DFT results

We ran DFT (PBEsol) on YAuAgMg [F-43m] and found that its Debye temperature from elastic wave velocities is 192.4 K.

We ran DFT (PBEsol) on LiTaIrIn [F-43m] and found that its mh* (harmonic average over directions) is 0.317 m₀, its Hill shear modulus is 82.39 GPa, its isotropic Young's modulus in the Voigt–Reuss–Hill (VRH) scheme is 214.3 GPa, its c11 is 247.0 GPa and its c12 is 144.9 GPa.

When HgZn2CdSSe3 [Cm] ((001) biaxial strain, ε∥ = +1.5%, ε⊥ = 0) is calculated with HSE06 hybrid DFT, the computed band gap is 1.25 eV.

We ran HSE06 hybrid DFT on Ta8Si3C [P422] and found that its cell volume per atom is 15.2 Å³/atom.

When ordered Ge0.7Si0.3 [R3m] is calculated with optB86b-vdW, the computed direct gap Eg,dir is 0.523 eV.

When HgAl2Se2 [R-3m] is calculated with r2SCAN meta-GGA, the electron effective mass is 0.33 m₀.

We ran PET-OMat-S (machine-learned potential) on Ti5Ta [Cmmm] (remark: without LO-TO splitting) and found that its highest Γ-point phonon frequency is 213 1/cm.

We ran r2SCAN+D3(BJ) on ordered HfS1.5Te0.5 [P3m1] and found that its formation energy is -1.64 eV/atom.

We ran DFT (PBEsol) on Mg2ZnCdTe4 [Pm] ((001) in-plane biaxial strain of +2.4%) (remark: doubtful) and found that its orientationally averaged electronic relative permittivity εr,∞ is 7.072 and its n_avg (long-wavelength limit, mean over directions) is 2.659.

When ordered Y2Se0.5S2.5 [P-1] is calculated with PET-OMat-S (machine-learned potential), the bulk modulus K is 50 GPa.

We ran DFT-LDA on HfSn2 [I4/mmm] and found that its average DOS within approximately ±0.2 eV of the Fermi level is 0.909 states/eV per atom and its mean Fermi speed is 4.920 10⁵ m/s.

We ran r2SCAN meta-GGA on KMgPCl6 [P312] ((10-10) in-plane biaxial strain of +2.4%) and found that its ΔE vs. the undeformed cell is 2.199 meV/atom and its average in-plane normal stress (+ tensile, − compressive) is 0.525 GPa.

We ran r2SCAN meta-GGA on Pt [Fm-3m] and found that its average DOS within approximately ±0.2 eV of the Fermi level is 1.753 states/eV per atom, its mean Fermi speed is 4.301 10⁵ m/s, its directionally averaged bare plasma frequency is 8.894 eV and its ⟨ρλ⟩ (orientational average) is 3.579 10⁻¹⁶ Ω m². When it is measured, the plasma energy is 5.15 eV (fcc, optical).

When K2NaBi [F-43m] is calculated with r2SCAN meta-GGA, the cell volume per atom is 34.9 Å³/atom.

When SiH3Br [Cmc2_1] (pressurized to 3 GPa) is calculated with HSE06+D3, the first-shell Br bond distance (max.) is 2.239 Å and the relative volume change is -22.20 %.

We ran DFT (PBEsol) on YNbO4 [P2/c] (at 2.5 GPa) and found that its cell volume per atom is 11.8 Å³/atom. Experiment gives YNbO4 (C2/c) at ambient pressure a volume of 12.36 Å³/atom (diffraction).

When CdIr2Sn2 [P-3m1] ((0001) in-plane biaxial strain of +1%) is calculated with HSE06 hybrid DFT, the lowest zone-centre optic mode frequency (negative when imaginary) is 72.66 1/cm.

We ran optB88-vdW on Ca4Cu4As2BiSb [Imm2] (remark: doubtful: the cell and its end members may not have kept one structure) and found that its ΔH_mix relative to Ca2Cu2AsSb (P-6m2) and Ca2Cu2AsBi (P-6m2) is -0.359 meV/atom.

When NbOClBr2 [C2] (-1.6% uniaxial strain along [100]) is calculated with rVV10, the lowest zone-centre optic mode frequency (negative when imaginary) is 41.22 1/cm.

When YScAl2N4 [P2/m] is calculated with PET-MAD-S 1.6 (machine-learned potential), the bulk modulus K is 203 GPa.

We ran DFT (PBEsol) on CaMgSi2Ge [Pm] and found that its formation energy is -0.13 eV/atom.

We ran DFT (PBEsol) on RbLiTeF6 [P312] (remark: doubtful) and found that its mh* (harmonic average over directions) is 6.945 m₀.

We ran MS-PBEl on PtTe3 [P4/mmm] and found that its cell volume per atom is 25.3 Å³/atom.

We ran r2SCAN meta-GGA on Rb2MgGeTe4 [I-42m] ((100) in-plane biaxial strain of +1.6%) and found that its c-axis length is 7.354 Å, its density is 4.401 g cm⁻³, its mean distance to the closest neighbouring atom is 2.915 Å, its minimum distance from Mg to its nearest neighbors is 2.856 Å, its first-shell Mg bond distance (max.) is 2.856 Å and its lattice strain perpendicular to the (100) planes is -0.923 %.

When RbKNaRhH6 [P3m1] is calculated with MS1, the electron effective mass is 0.90 m₀.

We ran PET-OMat-S (machine-learned potential) on AlN [F-43m] (+1.5% uniaxial strain along [111], other dimensions held) and found that its ΔE vs. the undeformed cell is 3.099 meV/atom and its tension-positive uniaxial stress is 6.201 GPa.

When BS [P-3m1] is calculated with DFT-LDA, the cell volume per atom is 13.4 Å³/atom.

When CuAl4 [R-3m] is calculated with HSE06 hybrid DFT, the average DOS within approximately ±0.2 eV of the Fermi level is 0.302 states/eV per atom.

When Ti2CuAl8 [P4/mmm] is calculated with DFT (PBEsol), the average DOS within approximately ±0.4 eV of the Fermi level is 0.504 states/eV per atom, the Hill shear modulus is 58.73 GPa, the isotropic Young's modulus in the Voigt–Reuss–Hill (VRH) scheme is 149.4 GPa, the c11 is 192.2 GPa, the c12 is 49.02 GPa and the c13 is 84.03 GPa.

When MgSn5 [P-62m] is calculated with r2SCAN meta-GGA, the formation energy is 0.15 eV/atom.

We ran r2SCAN-L on YHf2B6 [P6/mmm] and found that its average DOS within approximately ±0.2 eV of the Fermi level is 0.163 states/eV per atom.

We ran r2SCAN meta-GGA on SbNO [Cc] (+1% biaxial strain in the (001) plane) and found that its cell volume per atom is 20.4 Å³/atom.